{"compound": "AgAlTe2", "space_group": "I-42d", "method": "MACE-MPA-0+D3(BJ) (machine-learned potential)", "volume [Å³/atom]": 30.2, "experiment": "volume 29.31 Å³/atom (diffraction)"}
{"compound": "Mo3WSSe7", "space_group": "Pm", "method": "r2SCAN meta-GGA", "remark": "doubtful: it includes the strain energy of another functional's geometry", "E_f [eV/atom]": -0.74}
{"compound": "Rh2HgO4", "space_group": "No. 227", "method": "r2SCAN meta-GGA", "lowest ω_opt(Γ) (< 0 if imaginary) [cm-1]": 76.16, "directionally averaged lattice thermal conductivity κL at 300 K [W/mK]": 8.750, "average lattice thermal conductivity of the isotopically pure crystal at 300 K [W/mK]": 8.763}
{"compound": "Mg4HgSTe4", "space_group": "R3m", "system": "on the lattice of Cd4HgSTe4", "method": "MN15-L", "calculated smallest valence-to-conduction band gap at the same k-point [eV]": 0.972}